First-principles data

[GGA-PBE] SiC (space group P6̄m2), WC-type starting geometry (remark: doubtful: it includes the strain energy of another functional's geometry): enthalpy of formation = 1.03 eV/atom [experiment: SiC (3C, F-43m): formation enthalpy -62.7 kJ/mol (298 K)]
[r²SCAN] Cs₂CuCr₃F₁₂ (space group R3̄m): net magnetic moment μ = 0.53 Bohr magnetons per atom
[HSE06@PBE] Ge2BiSbS5 (space group Cm), -0.5% uniaxial strain along [001]: theoretical E_g (direct) = 0.793 eV
[GGA-PBE] TiSnS₄ (space group Imma), under uniaxial strain of +0.5% in the [010] direction: energy relative to the unstrained structure = 0.070 meV/atom, stress along the uniaxial loading direction (positive for tension) = 0.278 GPa
[PET-MAD-S 1.6 (machine-learned potential)] InGa3As2Sb2 (space group P3m1): lowest q = 0 optical phonon frequency ν_opt (minus sign if imaginary) = 33.96 cm^-1
[PBE+D3(BJ)] TaPtS₄ (space group P2/m): cell volume per atom = 19.1 A^3/atom
[MACE-MPA-0 (machine-learned potential)] Lu₂Si₂O₇ (space group Fd3̄m), under uniaxial strain of -1% in the [110] direction: cell volume per atom = 9.8 A^3/atom [experiment: unstrained Lu2Si2O7 (C2/m): volume 12.51 Å³/atom (293 K, diffraction)]
[LDA] rhombohedral Bi (space group R-3m) (remark: doubtful): density of electronic states g(E) within roughly 0.2 eV on either side of the Fermi level = 0.080 states/eV per atom
[PET-OMat-S (machine-learned potential)] FePtNi₂ (space group Pmma), under uniaxial strain of +1.2% in the [100] direction: energy relative to the unstrained structure = 1.389 meV/atom, stress along the uniaxial loading direction (positive for tension) = 2.913 GPa
[LDA] CsMn₂P₂ (space group I4/mmm), spin polarisation off (remark: doubtful: it includes the strain energy of another functional's geometry): E − E_FM (FM-initialized reference) = 256.0 meV per Mn atom
[GGA-PBEsol] NiCu (space group Pmma): mass per unit volume = 9.381 g/cm3, average nearest-neighbor distance = 2.462 Å
[r²SCAN+rVV10] Ga₃Zn (space group Pm3̄m): density of electronic states g(E) within roughly 0.2 eV on either side of the Fermi level = 0.281 states/eV per atom, average electron speed at the Fermi level = 16.82 10⁵ m/s
[PBEsol+D3] AlB₃N₄ (space group Imm2), at a pressure of 8 GPa: theoretical band-gap energy = 2.97 eV
[GLLB-SC] Ge2Bi2Te5 (space group Cm): reciprocal of the direction-averaged inverse hole effective mass = 0.277 mₑ
[PET-OMat-S (machine-learned potential)] MgZn₃O₄ (space group I4̄2m), -1.5% biaxial strain parallel to (100): energy relative to the unstrained structure = 1.892 meV/atom, mean biaxial stress (tension positive) = -1.685 GPa
[PET-MAD-S 1.6+D3(BJ) (machine-learned potential)] In₂GaP₂As (space group Imm2), +1.5% biaxial strain parallel to (001): cell volume per atom = 24.7 A^3/atom
[r²SCAN] CaCu5-type LaNi₅: net magnetic moment μ = 0.27 Bohr magnetons per atom
[GFN1-xTB (tight binding)] In₄PAs₂Sb (space group R3m): cell volume per atom = 29.1 A^3/atom
[GGA-PBEsol] HfZrO₄ (space group I4₁/a): mass per unit volume = 8.438 g/cm3, average nearest-neighbor distance = 2.060 Å, length of lattice vector a = 5.048 Å, c-axis length = 10.31 Å, closest interatomic contact involving zirconium = 2.078 Å
[GGA-PBE] InGaN₂ (space group P3m1): cell volume per atom = 13.9 A^3/atom
[LDA] Ca4Mg7Zn (space group Amm2), +1% biaxial strain in the (001) plane: cell volume per atom = 25.3 A^3/atom
[r²SCAN] Ba3Mn10O17 (space group R-3m): largest local magnetic moment (spin contribution) = 4.290 Bohr magnetons
[r²SCAN] Li₂PbSi (space group P6₃/mmc) (remark: doubtful): density of electronic states g(E) within roughly 0.2 eV on either side of the Fermi level = 0.348 states/eV per atom
[SevenNet-0 (machine-learned potential)] cubic SrTiO3 (space group Pm-3m), -1.2% uniaxial strain along [111]: cell volume per atom = 12.2 A^3/atom [experiment: unstrained SrTiO3 (Pm-3m): volume 11.91 Å³/atom (diffraction)]
[PET-OMAD-S (machine-learned potential)] Ta₃NbO₁₀ (space group Pmm2): cell volume per atom = 12.4 A^3/atom
[PET-MAD-S 1.6 (machine-learned potential)] LiPdGa₂ (space group Fm3̄m), +1.6% biaxial strain parallel to (001): lowest q = 0 optical phonon frequency ν_opt (minus sign if imaginary) = 135.3 cm^-1
[MACE-MPA-0 (machine-learned potential)] Fe2Co2MnNi (space group P4/mmm): Hill-averaged shear modulus G_H = 71.40 GPa, E_Hill = 188.8 GPa, elastic modulus C11 = 223.5 GPa, elastic modulus C12 = 165.2 GPa, elastic modulus C13 = 154.4 GPa, elastic modulus C33 = 202.3 GPa
[PET-OMAD-S (machine-learned potential)] Cd₅ZnS₅Se (space group P3m1): cell volume per atom = 24.3 A^3/atom
[B3LYP] cubic BP: theoretical E_g (direct) = 4.945 eV [experiment: BP (F-43m): smallest direct gap 4.25 eV (film, photo- and electroreflectance)]
[GGA-PBEsol] Mg₄NSbCl₂ (space group I4̄m2): CBM effective mass = 0.17 mₑ
[GGA-PBE] In (space group I41/amd): average nearest-neighbor distance = 3.115 Å, length of lattice vector a = 6.027 Å, c-axis length = 3.162 Å, average distance from the In site to its 6 nearest neighbors = 3.131 Å
[PBE+D3(BJ)] Sb₄S₃Te₃ (space group C2/m), -1% biaxial strain parallel to (001): energy relative to the unstrained structure = 1.199 meV/atom, mean biaxial stress (tension positive) = -0.677 GPa